[LDA] Pb2Zn3S3Se2 (R3m), on the lattice of Hg2Zn3S3Se2: theoretical smallest direct gap = 0.789 eV
[LDA] Zn3Mg2Te5 (I-4m2), +1.5% uniaxial strain along [110], other dimensions held: theoretical smallest direct gap = 1.504 eV
[evGW0@r2SCAN] ScZnRhO4 (Imma), +1.5% biaxial strain in the (100) plane: theoretical smallest direct gap = 2.380 eV
[GW (G₀W₀@r2SCAN)] Ba3NiO4 (I4/mmm): theoretical smallest direct gap = 2.494 eV
[GW (G₀W₀@r2SCAN)] Cd4STe3 (Amm2): theoretical smallest direct gap = 1.123 eV
[M06-SX] rubidium calcium bromide (RbCaBr3) (Pm-3m): theoretical smallest direct gap = 5.689 eV
[HSE] aluminum nitride (AlN) (R3m): theoretical smallest direct gap = 5.577 eV; vs measured: AlN (F-43m): smallest direct gap 5.93 eV (film, spectroscopic ellipsometry)
[HSE] Pb4STe3 (R-3m): theoretical smallest direct gap = 1.083 eV
[HSE] Al3In2As2Sb3 (R3m), -4.5% biaxial strain in the (0001) plane: theoretical smallest direct gap = 0.980 eV, total energy per atom referenced to zero strain = 49.42 meV atom⁻¹, mean biaxial stress (tension positive) = -6.416 GPa
[PBE0] CaCu2SiS4 (I-42m): theoretical smallest direct gap = 3.935 eV
[DD-r2SCANH] CuSc3O6 (P-1): theoretical smallest direct gap = 2.521 eV
[r²SCAN] dimagnesium carbide (Mg2C) (Fm-3m): theoretical smallest direct gap = 1.957 eV
[PBEsol0] AlBAs2 (R3m), +1% biaxial strain in the (0001) plane: theoretical smallest direct gap = 1.830 eV
[WC] HgAg2SiS4 (I-42m): theoretical smallest direct gap = 0.547 eV
[LDA] CdLiRbTe2 (I-4m2): theoretical smallest direct gap = 1.387 eV
[r2SCAN0+SOC] PbB2SnO6 (R-3), +3% uniaxial strain along [0001], other dimensions held: theoretical smallest direct gap = 6.222 eV